Calculated properties

compound  symmetry  theory  result  experimental value
orthorhombic perovskite calcium zirconate  -  RPBE  unit cell dimension a 5.846 angstrom; unit-cell parameter b 8.143 angstrom; c-axis lattice parameter 5.668 angstrom  a = 4.02 Å (perovskite, on the paper's own axes)
fcc palladium  -  r2SCAN  unit cell dimension a 3.915 angstrom  a = 3.891 Å (fcc, powder, 298 K, X-ray diffraction)
zincblende beryllium selenide  F-43m  LAK  unit cell dimension a 5.199 angstrom  a = 5.139 Å (sphalerite, 298 K)
AuCu3-type YbIn3  -  RPBE  unit cell dimension a 4.745 angstrom  a = 4.616 Å (ordered Cu3Au type)
CeNi2Al3  P6/mmm  PBE  unit cell dimension a 5.291 angstrom; c-axis lattice parameter 4.043 angstrom  a = 5.329, c = 4.052 Å (polycrystal, powder X-ray diffraction)
tetragonal bismuth oxyiodide  P4/nmm  HSEsol  unit cell dimension a 3.951 angstrom; c-axis lattice parameter 9.382 angstrom  a = 3.984, c = 9.128 Å (tetragonal)
BiMn2O5  Pbam  BEEF-vdW  unit cell dimension a 7.672 angstrom; unit-cell parameter b 8.653 angstrom; c-axis lattice parameter 5.807 angstrom  a = 7.54, b = 8.534, c = 5.766 Å (diffraction, on the paper's own axes)
L21 Ni2HfGa  -  revPBE+D3  unit cell dimension a 6.001 angstrom  a = 6.045 Å (diffraction)